Calculated properties

Mg3Zn5Te8 in Pmm2, Pmm2 order with 54% unlike pairs
functional: PET-MAD-S 1.6 (machine-learned potential)
remark: without LO-TO splitting
highest optical phonon frequency at Γ: 278 1/cm

omega-Zr
functional: PET-MAD-S 1.6 (machine-learned potential)
bulk elastic modulus: 88 GPa
lab value: bulk modulus = 104 GPa (ultrasonic interferometry at 6.9-10.9 GPa)

Cu2S in P43212, -0.5% uniaxial strain along [110]
functional: r2SCAN+D3(BJ)-ATM
calculated band gap E_g: 0.93 eV
lab value: unstrained Cu2S (P21/c): band gap = 1.2 eV (indirect)

Sr₃Hf₂SnO₉ in #123
functional: DFT (PBEsol)
calculated band gap E_g: 3.04 eV

melilite-type Ba₂ZnGe₂O₇
functional: rigid-ion Morse (force field)
cell volume per atom: 16.8 Å³ per atom

Ag₅CuSn₂ in #6, +3% biaxial strain in the (001) plane
functional: DFT (PBE)
remark: doubtful: the k-mesh, or the interpolation on it, may be too coarse
DOS near E_F (about ±0.2 eV): 0.294 states/eV per atom

Cs₂Zn₃ZrF₁₂ in #166
functional: DFT-LDA
E_form: -3.04 eV/atom

Cd₂AlNbS₆ in #146
functional: DFT (PBE)
cell volume per atom: 21.7 Å³ per atom

ZrGeO4 in Cmmm
functional: DFT (PBE)
bulk elastic modulus: 198 GPa
lab value: ZrGeO4 (I41/a): bulk modulus = 238 GPa

Ca2TiSnO6 in P4/mmm, at 6 GPa
functional: DFT (PBEsol)
calculated band gap E_g: 1.91 eV

Sn₂HfGeSi₂N₈ in #6, -0.8% biaxial strain in the (001) plane
functional: DFT-LDA
longest Ge–neighbour distance in the first coordination sphere: 1.911 angstrom
strain perpendicular to the (001) plane: 0.587 %

In2GaAuSb4 in R3m
functional: PET-OMat-S (machine-learned potential)
remark: without LO-TO splitting
highest optical phonon frequency at Γ: 194 1/cm

Au in #225
functional: DFT (PBEsol)
cell volume per atom: 17.0 Å³ per atom
lab value: volume = 16.88 Å³/atom (293 K, diffraction)

Zr₂N₂O in #139
functional: DFT (PBE)
Hill shear modulus: 38.98 GPa
polycrystalline Young's modulus (Hill): 107.5 GPa
ν (Hill average): 0.379
polycrystalline longitudinal sound velocity: 6.916 km s⁻¹
shear sound speed (polycrystalline): 3.051 km s⁻¹

Ga5PAs4 in R3m
functional: PET-OMat-S (machine-learned potential)
E_form: -0.34 eV/atom

monoclinic Nb₆C₅
functional: WC
calculated band gap E_g: 0.00 eV
lab value: Nb6C5 (phase not stated): band gap = 0 eV (a metal, no gap)